Computed values

Na3ScAs2 (Cmmm, #65), pressure: 8 GPa | PBEsol | distance from sodium to the furthest atom in its first coordination sphere: 2.712 angstrom | dilatation ΔV/V: -18.08 %
thortveitite-type In2Ge2O7 | PBE | atomic volume: 13 Å³ per atom; vs experimental value: volume = 12.73 Å³/atom (300 K, diffraction)
TiCoNiSi6 (I4mm, #107), pressure: 6 GPa | PBEsol | a-axis length: 3.585 angstrom | unit-cell parameter c: 18.79 angstrom | density: 4.594 g/cm^3 | avg. NN distance rNN: 2.310 angstrom | mean distance d_avg of the 8 nearest atoms from the Ti site: 2.592 angstrom
ordered GaTe0.5Se0.5 (P6_3mc, #186) | r2SCAN+rVV10 (remark: doubtful) | conduction-band effective mass: 0.14 m₀
ScYAl2N4 (Pm, #6) | PET-MAD-S 1.6 (machine-learned potential) | K0: 156 GPa
CdCoO2 (P-4m2, #115), uniaxially strained by +1% along [110], zero transverse strain | MACE-MPA-0 (machine-learned potential) | strain-induced change in total energy: 0.583 meV atom⁻¹ | stress along the uniaxial loading direction (positive for tension): 1.286 GPa
Cu4MgSn (P-6m2), at 10 GPa | MACE-MPA-0 (machine-learned potential) | atomic volume: 14 Å³ per atom
Ru3Ni (Immm, #71) | PET-OMat-S (machine-learned potential) | atomic volume: 13 Å³ per atom
LiSbTe2 (R3m, #160) | PET-OMat-S (machine-learned potential) | lowest Γ-point phonon frequency excluding acoustic modes (imaginary reported as negative): 42.80 1/cm
AlAsO4 (P3121), +4.5% biaxial strain in the (0001) plane, other dimensions held | PBEsol (remark: doubtful) | hole effective mass mh* harmonically averaged over directions: 3.528 m₀
Hf2Si2Ge3C (Fmm2, #42) | WC | calculated band gap: 0.0 eV
ordered Sn0.5Ge0.5O2 (Cmmm, #65), ε_biax = +1.5% in the (001) plane | PBEsol | atomic volume: 11 Å³ per atom
HfSnO4 (Cmmm, #65) | PBE | a-axis length: 6.847 angstrom | b-axis lattice constant: 6.897 angstrom | unit-cell parameter c: 3.223 angstrom | density: 7.882 g/cm^3 | avg. NN distance rNN: 2.093 angstrom | minimum first-shell distance around O: 2.086 angstrom
Cs6CuZnCl10 (I-42m) | PBEsol | atomic volume: 33 Å³ per atom
CoAl (P2_13, #198), ε_biax = +4.5% in the (111) plane | PBEsol | atomic volume: 12 Å³ per atom
ordered Ge0.25Si0.75 (R-3m, #166) | GFN1-xTB (tight binding) | lowest Γ-point phonon frequency excluding acoustic modes (imaginary reported as negative): 85.96 1/cm
Hf2Rh (I4/mcm, #140) | PBEsol | atomic volume: 19 Å³ per atom
C2GeSi5 (Cm) | LDA (remark: doubtful: it includes the strain energy of another functional's geometry) | ΔHf: 0.5 eV per atom
wurtzite ZnS (P6_3mc, #186) | HSE06 | calculated band gap: 3.3 eV; vs experimental value: band gap = 3.91 eV (2H, 2 K, gap at Gamma)
Co3NiSi8 (Pm-3m) | PBE | ΔHf: -0.5 eV per atom
rock-salt RbF (Fm-3m), -3% biaxial strain in the (110) plane | PBE+D4 | conduction-band effective mass: 0.47 m₀
PdTe2 (P-3m1), at 6 GPa | revTPSS | DOS near EF (about ±0.2 eV): 0.445 states/eV per atom | average Fermi velocity: 7.161 10⁵ m/s
BaRhAgAs2 (I-4m2, #119), ε_biax = -1.5% in the (001) plane | PBE | atomic volume: 23 Å³ per atom
SrI2 (Fm-3m, #225), ε_biax = -1.5% in the (001) plane | GLLB-SC | hole effective mass mh* harmonically averaged over directions: 0.648 m₀